First-principles data

Formula, Symmetry, System, Functional, Remark, Result, observed
Zn2Hg3Se2Te3, Imm2, -, Stillinger-Weber (force field), without LO-TO splitting, highest phonon wavenumber at q = 0 (without LO–TO splitting) 307 cm^-1, -
Bi4Ti3O12, I4/mmm, -, r2SCAN, -, energy at which optical absorption first reaches 10 per micrometre 3.529 eV; optical reflectance for 589 nm light 22.50 %; n(589 nm) 2.805; k at 589 nm 0.000; n(193 nm) 2.592; k at 193 nm 2.091, Bi4Ti3O12 (phase not stated): refractive index 2.59 (single crystal)
PtPu, R-3m, -, PBEsol, not the ground state, magnetization M 2.16 μB per atom, "PtPu (CrB type, Cmcm): saturation moment per atom 0.1 μB (approximate, magnetization)"
WCd12, Im-3, -, PBEsol, -, cell volume per atom 20.6 Å3/atom, -
Cr2LaSiGeC, P4mm, -, r2SCAN, -, a-axis lattice constant 4.038 Å; lattice constant c 5.661 Å; volumetric mass density 6.398 g/cm^3; mean distance to the closest neighbouring atom 2.322 Å, -
NiSr2O2ClI, I4mm, -, PBEsol, -, cell volume per atom 19.9 Å3/atom, -
NaCl-type NpS, -, -, HSE06+SOC, -, maximum site-projected spin moment 3.304 μ_B; largest single-atom μ_orb (magnitude) 5.058 μ_B, ordered moment 0.9 μB (for Np)
Tl3Co2Mn, P4/mmm, -, HSE06, doubtful, formation energy per atom 0.28 eV atom⁻¹, -
MgPbSeTe, Pmm2, -, PBEsol, without LO-TO splitting, highest phonon wavenumber at q = 0 (without LO–TO splitting) 223 cm^-1, -
Be2CaNa2F8, R-3m, -, HSE06+BSE, -, exciton binding energy (lowest direct state) 1.880 eV; lowest bright exciton energy 7.623 eV; refractive index n at 589 nm with electron-hole interaction 1.447, -
Pb2NiBa, Cmcm, "uniaxially strained by +1% along [100], zero transverse strain", r2SCAN, -, electronic DOS in a window of about ±0.2 eV centered on the Fermi energy 0.651 states/eV per atom; strain-induced change in total energy 0.611 meV per atom; longitudinal stress in uniaxial tension (+) or compression (−) 0.670 GPa, -
AlTaTi2, P4/mmm, -, mBEEF, -, formation energy per atom -0.22 eV atom⁻¹, -